## Co$_{4}$CuSe$_{8}$ in F$\bar{4}$3m, under uniaxial strain of +1.2% in the [001] direction
r2SCAN meta-GGA results
cell volume per atom: 18.6 Å³ per atom

## C$_{10}$H$_{14}$O$_{4}$Pt in P$\bar{1}$
r²SCAN+rVV10 results
cell volume per atom: 9.0 Å³ per atom
expt.: volume 9.54 Å³/atom (200 K, diffraction)

## Ge5Si5C4 in R3m, at 8 GPa
MACE-MPA-0 (machine-learned potential) results
cell volume per atom: 14.3 Å³ per atom

## Zr$_{2}$Ti$_{2}$Hg in Cmmm
GGA-PBEsol results
cell volume per atom: 19.4 Å³ per atom

## MgPb3Sn2S6 in P3m1
GGA-PBEsol results
cell volume per atom: 23.7 Å³ per atom

## C2ClNO in P-1
PET-OMAD-S+D3(BJ) (machine-learned potential) results
cell volume per atom: 17.1 Å³ per atom

## D019 Ti$_{3}$In in P6$_{3}$/mmc, under biaxial strain of -1% in the (0001) plane
PET-OMat-S (machine-learned potential) results
cell volume per atom: 18.0 Å³ per atom

## C$_{6}$H$_{2}$Ga$_{2}$Cl$_{2}$O$_{4}$ in P$\bar{1}$, under uniaxial strain of +0.8% in the [100] direction
HSE06+D3 results
cell volume per atom: 13.3 Å³ per atom